Simulation summary

| Formula | Symmetry | Case | experimental value | Theory | Remark | Result |
|---|---|---|---|---|---|---|
| SnSb2S2Te2 | R3m | uniaxial [1-100] strain of +2.4%, laterally clamped | - | r2SCAN+rVV10 | - | mean distance to the nearest neighbour 2.811 Å; shortest distance from Sn to its first shell of neighbours 2.923 Å; longest distance from Sn to its first shell of neighbours 3.371 Å |
| SrNi2Si2 | I4/mmm | - | - | MACE-MPA-0 (machine-learned potential) | - | elastic constant C44 56.64 GPa; Poisson's ratio (Hill average) 0.209; longitudinal speed of sound in a polycrystal 4.973 km/s; transverse speed of sound in a polycrystal 3.016 km/s; elastic Debye temperature 386.4 K |
| 3R-molybdenum(IV) selenide | - | - | MoSe2 (bilayer, P63/mmc): highest zone-centre phonon = 354 cm⁻¹ (few layers, 2 layers, 4 K, near-resonant Raman) | LDA | without LO-TO splitting | highest zone-center phonon 353 cm-1 |
| Ca2Ga4SO7 | R3m | - | - | r²SCAN | - | electron effective mass 0.30 m_e |
| Cu2ZnGeSeSTe2 | Cm | - | - | MACE-MPA-0 (machine-learned potential) | - | formation energy -0.29 eV/atom |
| wurtzite-stannite Cu2CdSiS4 | - | - | band gap = 2.45 eV (orthorhombic) | M05-2X | - | calculated smallest direct gap 5.049 eV |
| In2S2Se | Immm | - | - | HSE06 | - | formation energy -0.55 eV/atom |
| TbOF | P4/nmm | - | TbOF (phase not stated): density = 7.89 g/cm³ | GGA-PBEsol | - | density 9.194 g/cm³; mean distance to the nearest neighbour 2.286 Å; lattice constant a 3.392 Å; lattice constant c 6.088 Å; mean distance from the Tb site to its 9 nearest neighbours 2.393 Å |
| ZnSe (zinc monoselenide) | R3m | (0001) in-plane biaxial strain of +2%, no out-of-plane cell relaxation | unstrained ZnSe (zinc blende, F-43m): highest zone-centre phonon = 205 cm⁻¹ (powder, 300 K, Raman scattering) | PET-OMat-S (machine-learned potential) | without LO-TO splitting | highest zone-center phonon 216 cm-1 |
| MoW2Mn6Pt3 | C2/m | - | - | MACE-MPA-0 (machine-learned potential) | - | transverse speed of sound in a polycrystal 2.589 km/s; elastic Debye temperature 357.0 K |
| Ba2SrMgS4 | Cmmm | - | - | LDA | - | electron effective mass 0.29 m_e |
| BaAuSnGe2 | I4mm | - | - | GGA-PBEsol | - | volume 24.0 Å³/atom |
| Ti4ZnInC2 | P-6m2 | - | - | SOGGA | - | volume 14.0 Å³/atom |
| InGaTe5 | Cmc21 | - | - | HSE06+D3(BJ) | - | calculated band gap 1.25 eV |
| Ni2AgAl3 | P4/mmm | - | - | r²SCAN | - | density 6.425 g/cm³; mean distance to the nearest neighbour 2.527 Å; lattice constant a 2.872 Å; lattice constant c 9.597 Å; mean distance from the Ni site to its 8 nearest neighbours 2.478 Å |
| CsRbLiRhBr6 | P3m1 | - | - | HSE06 | - | highest zone-centre vibration of the computed cell 278.0 cm⁻¹; energy of mixing from Rb2LiRhBr6 and Cs2LiRhBr6 in the P-3m1 structure 0.773 meV/atom |